## Li2ZnCdP2 in P-4m2
PBEsol results
computed electronic band gap: 0.85 eV

## Cd2PCl, film with its surfaces parallel to the (11-20) planes, ca. 9 Å thick, in the ordered crystal's own setting
r2SCAN+D3(BJ) results
ionization potential: 5.50 eV

## (101)-oriented Ta2Co surface in I4/mcm, tetragonal, film 9.7 angstroms in thickness
PBE results
work function φ: 4.27 eV

## BiSb3Se2Te4 in Cm, monoclinic, nanosheet, 1-layer slab
HSE06 results
computed electronic band gap: 1.06 eV

## (110)-oriented SiCO4 surface in C2221, orthorhombic, film 13.5 angstroms in thickness
RPBE results
ionization potential: 8.06 eV

## LaAlO3 in Cmcm, orthorhombic, zinc incorporated on the aluminum sublattice (Zn(Al)) (site 2 of 2), sublattice concentration 1/6
r2SCAN results
net spin magnetisation per cell: 0.999 μB
max. atomic spin moment ms: 0.202 μB

## (100)-oriented ordered GaAs0.8Sb0.2 surface in Imm2, orthorhombic, film 8.2 angstroms in thickness
PBE0@PBE results
computed lowest direct bandgap: 2.149 eV

## GaAl2In2Sb5 in Cm
r2SCAN results
mean bond length at the Al site for 4-fold coordination: 2.684 angstrom
mean bond length at the In site for 4-fold coordination: 2.821 angstrom

## rhombohedral K2Sn2O3
PBEsol results
lattice constant a: 6.025 angstrom
unit-cell edge length c: 14.08 angstrom
mass density: 4.092 g/cm3
average nearest-neighbour interatomic distance: 2.309 angstrom
mean bond length at the K site for 6-fold coordination: 2.967 angstrom
experiment: a = 6.001, c = 14.327 Å (single crystal, single-crystal X-ray diffraction), density 3.98 g/cm³ (rhombohedral)

## 1T-SnSe2 in P-3m1, sheet, 3 layers
PBE+D3(BJ) results
cleavage energy: 0.38 J/m²

## ordered W0.5Mo0.5O2 in Cm, monoclinic, nanosheet, 3-layer stack
PBE+D3(BJ) results
electron affinity χ: 5.36 eV

## orthorhombic SiP2 in Pbam, orthorhombic, nanosheet, 2-layer stack
LDA results
ionization potential: 5.70 eV